How well do first-principles methods describe SrAlGe (P-6m2)?

Band gap. Measurements give 0 eV (a metal, no gap). Calculations give 0.00 eV with LDA, 0.00 eV with PBEsol+SOC, 0.00 eV with PBEsol+D3(BJ), 0.00 eV with BLYP, 0.00 eV with rev-vdW-DF2, 0.00 eV with LDA+SOC, 0.00 eV with r2SCAN, 0.00 eV with PBEsol, 0.00 eV with PBE, 0.00 eV with AM05, 0.00 eV with TPSS, 0.00 eV with r2SCAN+SOC and 0.00 eV with r2SCAN+rVV10.

Lattice constant c. Measurements give 4.741 Å (experimental lattice constant quoted from Evans et al.) and 4.744 Å (X-ray diffraction). Calculations give 4.76 Å with PBE, 4.656 Å with PBEsol and 4.779 Å with r2SCAN.

Debye temperature. In the lab it is 215 K (polycrystal, calorimetric, T^3 term of normal-state low-temperature heat capacity). Calculations give 346 K with r2SCAN.